Calculated properties

TASK predicts that AsSBr [No. 11] (remark: doubtful) has an electron effective mass of 0.48 m0.
r²SCAN gives WCrB [No. 71] a lattice parameter a of 3.053 Å, a length of lattice vector b of 4.644 Å, a cell length c of 9.132 Å, a density of 12.65 g cm⁻³, an average distance from each atom to its closest neighbor of 2.098 Å and a smallest interatomic separation of 1.864 Å.
WC gives NbW2 [No. 164] a density of states within about 0.2 eV of the Fermi energy of 0.448 states/eV per atom and an average Fermi velocity of 7.913 10⁵ m/s.
rMS-RPBEl gives the (11-20) surface of C40 VSi2 [P6422] (5.3 Å film) a theoretical energy band gap of 0.00 eV. Experiment gives bulk VSi2 (P6222) a band gap of 0 eV (a metal, no gap).
HSE predicts that the (10-10) surface of potassium tribromide (KBr3) [No. 166] (thickness t = 10.7 Å) has a surface energy per unit area of 0.11 J m-2.
vdW-DF2 gives the neutral Cd vacancy (VCd) (site 2 of 3) in Mg3Cd3Se4Te2 [No. 1] (relative to the pure elements, supercell of 24 atoms) (remark: doubtful: it includes the strain energy of another functional's geometry) a defect formation enthalpy ΔH_f of 2.88 eV.
HSE06+D3 predicts that a freestanding sheet of AsS2 [No. 5] (1-layer) has an E_vac − E_CBM of 3.08 eV.
r²SCAN predicts that an As substitutional on P (AsP) in TaPO5 [No. 129] (on 1 of 8 sublattice sites) (remark: doubtful) has a ΔE_sub of 4.27 eV.
GGA-PBEsol predicts that the (110) surface of BaPo [Fm-3m] (5.0 Å film) has a surface energy per unit area of 0.44 J m-2.
r²SCAN gives a Ti2MoPd(110) slab [No. 225] (thickness t = 11.0 Å) an average distance from each atom to its closest neighbor of 2.653 Å, a film thickness (nucleus to nucleus) of 8.732 Å and a smallest interatomic separation of 2.610 Å.
GGA-PBEsol gives an Al substitutional on Hg (AlHg) in EuHgSnS4 [No. 40] (on 1 of 4 sublattice sites) a density of states within about 0.4 eV of the Fermi energy of 1.307 states/eV per atom, an electron spin polarization in an energy window around E_F of 95.32 %, a M_tot per cell of 27 Bohr magnetons and a largest local magnetic moment (spin contribution) of 6.692 Bohr magnetons.
r2SCAN+D3(BJ) gives ordered Hf0.25Zr0.5Ti0.25Te2 [No. 10] an average interlayer distance d of 6.709 Å.
HSE predicts that a Zn substitutional on Cd (ZnCd) in ordered RbMg0.5Cd0.5F3 [No. 225] (on 1 of 4 sublattice sites) has a lattice parameter a of 8.439 Å, an average distance from the dopant site to its 6 nearest neighbors of 2.103 Å and a ΔV/V (per-atom volumes) of -2.233 %.
r²SCAN predicts that a Se substitutional on O (SeO) (site 3 of 3) in lutetium disilicate (Lu2Si2O7) [No. 12] (on 1 of 28 sublattice sites) (remark: doubtful: the cell isn't fully relaxed) has a ΔE_sub of 5.23 eV.
WC gives the (110) surface of MnRhTe [F-43m] (8.6 Å film) a WF of 4.22 eV.
r²SCAN predicts that an As substitutional on P (AsP) in SrFe2P4 [No. 139] (on 1 of 16 sublattice sites) has a lattice parameter a of 6.639 Å, a cell length c of 5.330 Å, an average distance from the dopant site to its 4 nearest neighbors of 2.319 Å and a ΔV/V (per-atom volumes) of 1.308 %.
GGA-PBEsol gives ordered Mg0.5Zn0.5GeP2 [No. 82] a cell volume per atom of 20.8 Å^3/atom.
r²SCAN gives Pb substituting for Sn in Sr2SnO4 [P42/ncm] (1 in 4) a theoretical largest energy gap near the Fermi level of 2.768 eV and a theoretical highest occupied to lowest unoccupied eigenvalue gap of 2.768 eV. Measurements on undoped Sr2SnO4 (Cmce) find an optical gap of 4.6 eV (roughly, at an unstated temperature, by optical absorption).
GGA-PBEsol gives a TaRuSi(010) slab [No. 62] (thickness t = 5.8 Å) a density of states within about 0.2 eV of the Fermi energy of 0.934 states/eV per atom.
GGA-PBEsol predicts that an AgCuSn(110) slab [No. 216] (thickness t = 6.4 Å) has a theoretical energy band gap of 0.00 eV.
HSE gives the neutral Zr vacancy (VZr) in Zr2InGa2 [No. 127] (calculated in a cell of 30 atoms) a density of states within about 0.4 eV of the Fermi energy of 0.342 states/eV per atom.
mBEEF gives a Pt5Al(110) slab [No. 123] (thickness t = 9.8 Å) (remark: doubtful: it includes the strain energy of another functional's geometry) a surface energy per unit area of 1.88 J m-2.
MS0 gives Ca2Hf2Ge2O9Cl [No. 1] (long dopant–dopant distance) (remark: doubtful: it includes the strain energy of another functional's geometry) an E(pair) − E(isolated defects) of -2.365 eV.
GGA-PBEsol gives a P substitutional on Te (PTe) (next to 6 Te) in PbTe3 [No. 129] (on 1 of 24 sublattice sites) a ΔE_sub of 0.82 eV.
vdW-DF2 predicts that a Ni substitutional on Pd (NiPd) in Pd3Se8 [No. 148] (on 1 of 9 sublattice sites) (remark: doubtful: it includes the strain energy of another functional's geometry) has a ΔE_sub of 0.21 eV.
HSE gives a Ni4Si(110) slab [No. 87] (thickness t = 11.5 Å) a density of states within about 0.2 eV of the Fermi energy of 0.556 states/eV per atom.
rMS-RPBEl predicts that S substituting for O (next to 1 Ga and 2 Ta) in GaTaO4 [Cmmm] (1 in 16) (remark: doubtful: it includes the strain energy of another functional's geometry) has a ΔE_sub of 3.66 eV.
DFT-LDA gives a VSiSb(100) slab [No. 129] (thickness t = 5.3 Å) a net magnetic moment μ of 0.37 μB/atom.
r²SCAN predicts that Sr4YPt4 [No. 12] has a mean separation ⟨d⟩ between yttrium and its 4 closest neighbors of 2.854 Å and a mean separation ⟨d⟩ between strontium and its 4 closest neighbors of 3.157 Å.
HLE17 predicts that a neutral Ca vacancy (4-fold site) in Ca3NbN3 [Cmcm] (28-atom cell) (remark: doubtful: the moment doesn't fit the electron count, so bands are partly filled on this k-mesh) has a M_tot per cell of 0.667 Bohr magnetons and a largest local magnetic moment (spin contribution) of 0.189 Bohr magnetons.
HSE gives L12 AuCu3 [Pm-3m] a density of states within about 0.4 eV of the Fermi energy of 0.231 states/eV per atom.
MS-B86bl gives a neutral La-on-Mg antisite (LaMg) (9-fold site) in Mg4La3Sc [No. 123] (relative to the pure elements, supercell of 32 atoms) (remark: doubtful: it includes the strain energy of another functional's geometry) a defect formation enthalpy ΔH_f of 0.50 eV.